First-principles data

## monoclinic zirconium vanadium carbide (ZrVC) in P21/m, No. 11
PBEsol results
V/N: 14 A^3/atom

## HfPd2P2 in P-3m1
HSEsol results
electronic density of states near the Fermi level (within about 0.2 eV): 0.514 states/eV per atom

## trigonal Cd1 O6 Sn1 Te1 in P312, No. 149
MACE-MPA-0 (machine-learned potential) results
formation energy per atom: -1.4 eV per atom

## La4Pb3SiO4 in I4mm
BLYP results
remark: doubtful
electronic density of states near the Fermi level (within about 0.4 eV): 0.325 states/eV per atom

## tetragonal Co2PdPt5 intermetallic in I4/mmm, No. 139, uniaxial [001] strain of +1.2%
r²SCAN+rVV10 results
electronic density of states near the Fermi level (within about 0.2 eV): 0.774 states/eV per atom
spin polarisation near the Fermi level: -20.26 %
highest spin magnetic moment among all atomic sites: 2.270 Bohr magnetons
σ (uniaxial, tension positive): 2.441 GPa

## orthorhombic rubidium barium tantalum oxide (RbBa2TaO5) in Immm, No. 71, (010)-plane biaxial strain: +0.8%
r2SCAN results
maximum first-shell Ba–neighbour separation r_max: 2.760 Å
ε_zz (z normal to the (010) plane): -0.612 %

## NiSi2 in Fm-3m, +3.6% biaxial strain in the (111) plane
LDA results
resistivity–mean free path product in the basal plane: 10.33 10⁻¹⁶ Ω m²
ρ_0 × λ (∥ c): 13.52 10⁻¹⁶ Ω m²
E_strain: 28.47 meV per atom
half-trace of the in-plane stress tensor (compression negative): 9.836 GPa

## orthorhombic La4PtIn3 intermetallic in Pmm2, No. 25
MACE-MPA-0 (machine-learned potential) results
remark: doubtful: it relaxed to a cell whose proportions differ from the given one's by over 8%
minimum optical phonon frequency ω_min at the Γ point (imaginary modes negative): 11.53 cm^-1

## tetragonal tin silicide (SnSi3) in P-4m2, No. 115, under 2 GPa pressure
PBEsol results
remark: without LO-TO splitting
maximum zone-center phonon frequency (no LO-TO splitting): 469 cm^-1

## half-Heusler MgPtSb
PET-OMAD-S (machine-learned potential) results
formation energy per atom: -0.7 eV per atom

## SrPbP in P4/nmm, at 1.5 GPa
PBEsol results
V/N: 28 A^3/atom

## monoclinic Al2 Co4 Nb1 Ni2 Ti3 in Cm, No. 8
r2SCAN results
electronic density of states near the Fermi level (within about 0.4 eV): 0.776 states/eV per atom
largest normal-mode wavenumber at the simulation cell's Brillouin-zone center: 346.3 cm^-1

## monoclinic Ni3Sn4 intermetallic in C2/m, No. 12
r2SCAN results
d_min(Ni–first shell): 2.533 Å
maximum first-shell Ni–neighbour separation r_max: 2.747 Å

## hexagonal MgTiAu2 intermetallic in P63/mmc, No. 194
r²SCAN+SOC results
V/N: 18 A^3/atom

## YSc2AlN4 in R-3m, +0.8% biaxial strain in the (10-10) plane
HSE06 results
minimum optical phonon frequency ω_min at the Γ point (imaginary modes negative): 130.6 cm^-1

## trigonal magnesium cadmium zinc telluride (MgCd2Zn5Te8) in P3m1, No. 156
AK13 results
calculated electronic band gap: 2.0 eV

## hexagonal Ba1 H1 P1 Sr1 in P63mc, No. 186
PET-OMat-S+D3(BJ) (machine-learned potential) results
minimum optical phonon frequency ω_min at the Γ point (imaginary modes negative): 54.56 cm^-1

## tetragonal strontium rhodium silicide (SrRhSi6) in P4/mmm, No. 123
PBEsol results
minimum optical phonon frequency ω_min at the Γ point (imaginary modes negative): 100.1 cm^-1
phonon-limited in-plane resistivity ρ_ab at 300 K: 11.33 micro-ohm cm
e-ph resistivity at 300 K (I ∥ c): 81.90 micro-ohm cm
electron-phonon coupling constant λ: 0.284
electron mean free path λ (300 K): 15.55 nm

## orthorhombic O2 Te1 in Fdd2, No. 43, under 5 GPa pressure
PBEsol results
remark: doubtful: it relaxed to a cell whose proportions differ from the given one's by over 8%
V/N: 14 A^3/atom
observed: O2 Te1 (P41212) at ambient pressure: volume 14.70 Å³/atom (diffraction)

## tetragonal K2 Mg2 P1 Sb1 in P4mm, No. 99
PET-MAD-S 1.6 (machine-learned potential) results
C44: 15.17 GPa
Poisson's ratio (Voigt–Reuss–Hill average): 0.208
polycrystalline P-wave velocity: 4.460 km/s
aggregate shear-wave velocity V_S: 2.709 km/s
Debye temperature from elastic constants: 292.7 K

## VPd2Ni in P4/mmm
PBEsol results
electronic density of states near the Fermi level (within about 0.2 eV): 1.274 states/eV per atom
mean Fermi velocity ⟨v_F⟩: 3.085 10⁵ m/s
Hill-averaged shear modulus G_H: 90.64 GPa
VRH-averaged elastic modulus E: 238.6 GPa
C11: 371.9 GPa
C12: 110.0 GPa

## NbInO2 in R-3m
HSE06 results
minimum optical phonon frequency ω_min at the Γ point (imaginary modes negative): 46.55 cm^-1

## trigonal Hf2 S1 Se5 Zr1 in P3m1, No. 156
HSE06+D3(BJ) results
V/N: 23 A^3/atom

## KNaZnTe2 in I-4m2
vdW-DF3-opt1 results
minimum optical phonon frequency ω_min at the Γ point (imaginary modes negative): 53.33 cm^-1

## orthorhombic gallium aluminum nitride (GaAlN2) in Pmn21, No. 31, (001)-plane biaxial strain: -4.5%
r2SCAN results
maximum first-shell Ga–neighbour separation r_max: 1.926 Å
ε_zz (z normal to the (001) plane): 2.201 %

## rhombohedral Al4 Cd1 P4 Se1 in R3m, No. 160
r²SCAN+D3(BJ)-ATM results
formation energy per atom: -0.7 eV per atom

## tetragonal Au3ZnGa2 intermetallic in P4/mmm, No. 123, in the Ir3ZnGa2 lattice
PBEsol results
ρ_0 × λ (∥ c): 11.41 10⁻¹⁶ Ω m²

## TiPdPtIn in F-43m
PET-OMat-S (machine-learned potential) results
remark: without LO-TO splitting
maximum zone-center phonon frequency (no LO-TO splitting): 174 cm^-1

## Cs8AsPI2 in C2/m
PET-OMat-S (machine-learned potential) results
aggregate shear-wave velocity V_S: 0.831 km/s
Debye temperature from elastic constants: 70.77 K

## hexagonal magnesium palladium aluminum germanide (Mg3PdAl3Ge2) in P-62m, No. 189
PET-MAD-S 1.6 (machine-learned potential) results
Hill-averaged shear modulus G_H: 35.93 GPa
VRH-averaged elastic modulus E: 92.11 GPa
C11: 113.8 GPa
C12: 40.69 GPa
C13: 50.15 GPa
C33: 125.6 GPa

## Eu2FeH6 in Fm-3m, +1% biaxial strain in the (001) plane
MACE-MPA-0 (machine-learned potential) results
V/N: 11 A^3/atom

## tetragonal Ag2 Mg1 S4 Si1 in P-42m, No. 111
PBEsol results
C13: 58.01 GPa
C33: 84.92 GPa
C44: 25.65 GPa
Poisson's ratio (Voigt–Reuss–Hill average): 0.374
polycrystalline P-wave velocity: 4.858 km/s
aggregate shear-wave velocity V_S: 2.182 km/s